C10H16N2O8Pd (space group P1, no. 1), pressure: 0.5 GPa / rVV10 / calculated band gap: 2.5 eV
Ir2AgZn5 (space group I4/mmm, no. 139) / vdW-DF3-opt1 / calculated band gap: 0.0 eV
In2Ga3P4Sb (space group R3m) / PBEsol / calculated band gap: 0.0 eV
Cu4PtNi (space group Pm) / HSE06 / calculated band gap: 0.0 eV
CaPdP (space group P63/mmc, no. 194), +2% (10-10) biaxial strain, out-of-plane dimension fixed / rMS-RPBEl / calculated band gap: 0.0 eV
InAl3P3Sb (space group Pmm2), -1% uniaxial strain along [001] / PBEsol / calculated band gap: 0.9 eV
Fr2AsOF5 (space group I4mm, no. 107) / LDA / calculated band gap: 3.2 eV
Ag2TiWO6 (space group R3), on the lattice of Ag2HfWO6 / r2SCAN+rVV10 / calculated band gap: 2.4 eV
Rb2K2AuBr2Cl (space group P2/m, no. 10) / LDA / calculated band gap: 3.1 eV
C6H8Cl2N2Pd (space group P2/c, no. 13), (010) in-plane biaxial strain of +2% / B3LYP / calculated band gap: 3.4 eV
C6H18Cl4P2Si (space group P21/c, no. 14), pressure: 2 GPa / HSE06+D3 / calculated band gap: 5.7 eV
HgZn4SSe4 (space group R3m) / HSE06 / calculated band gap: 1.2 eV
Zr2PtS2Se4 (space group P3m1, no. 156) / mBEEF / calculated band gap: 0.4 eV
BeCd3S4 (space group I-42m, no. 121) / TASK / calculated band gap: 3.2 eV
Sr2CrNbO6 (space group C2/m), spins ferromagnetic / PBEsol / calculated band gap: 0.4 eV; vs expt.: Sr2CrNbO6 (Fm-3m): band gap 2.36 eV (diffuse reflectance)
Hf3TiO8 (space group Pm-3m) / HSE06+D3(BJ) / calculated band gap: 3.1 eV
TlCuSnTe3 (space group P21/m, no. 11) / HSE06 (remark: doubtful) / calculated band gap: 0.3 eV
TiPt2S2Se4 (space group Cm, no. 8) / TASK / calculated band gap: 0.8 eV
Cs2Ag2HfS4 (space group C222, no. 21) / r2SCANh / calculated band gap: 3.1 eV
L12 CoNi3 / MN15-L / calculated band gap: 0.0 eV
CoCuIn (space group I4mm, no. 107) / BEEF-vdW / calculated band gap: 0.0 eV
rutile tungsten(IV) oxide, (100) in-plane biaxial strain of +0.5% / HSE06 / calculated band gap: 0.0 eV
Ta2Ru4CoNi (space group P4/mmm, no. 123), under uniaxial strain of -2% in the [001] direction / PBEsol / calculated band gap: 0.0 eV
Sc2SbSe (space group R-3m) / r2SCAN / calculated band gap: 0.0 eV